hybrid DFT (HSE06) predicts that WVO4 (P2/m) has a calculated band gap of 0.00 eV.

revPBE gives PtSn4 (Ccce) (ε_biax = -1% in the (001) plane) a calculated band gap of 0.00 eV. Experiment gives unstrained PtSn4 (orthorhombic PtSn4 type, Ccce) a band gap of 0 eV (metallic, no gap).